Computed values

Crystal	Space group	Method	Remark	Result	experimental value
triniobium octaiodide	R-3m	r²SCAN+rVV10//rev-vdW-DF2	not checked against measurements; open d shells are described poorly without a U	heat of formation (from solid Nb and I₂ gas) -0.95 eV/atom	-
zirconium tribromide	P6_3/mcm	r²SCAN+rVV10//rev-vdW-DF2	not checked against measurements; has imaginary modes; open d shells are described poorly without a U	heat of formation (from solid Zr and Br₂ gas) -1.82 eV/atom	-
Pt5Al3	Pbam	rev-vdW-DF2	-	heat of formation -0.90 eV/atom	formation enthalpy = -704 kJ/mol (quoted from the de Boer and Pretorius compilations)
palladium tetrafluoride	Fdd2	optB88-vdW//rev-vdW-DF2	not checked against measurements; counts from a falsely ferromagnetic state of an element	heat of formation -1.32 eV/atom	-
MoN	Pnma	r2SCAN	-	heat of formation -0.51 eV/atom	MoN (phase not stated): formation enthalpy = -70 kJ/mol
C40 vanadium disilicide	-	RPBE//rev-vdW-DF2	-	heat of formation -0.45 eV/atom	formation enthalpy = -122.2 kJ/mol (hexagonal, 298 K)
orthorhombic platinum silicide	Pnma	optB88-vdW//rev-vdW-DF2 in VASP	-	heat of formation -0.59 eV/atom	formation enthalpy = -120 kJ/mol (298.15 K)
Pd2Al	Pnma	RPBE//rev-vdW-DF2	counts from a falsely ferromagnetic state of an element	heat of formation -0.81 eV/atom	-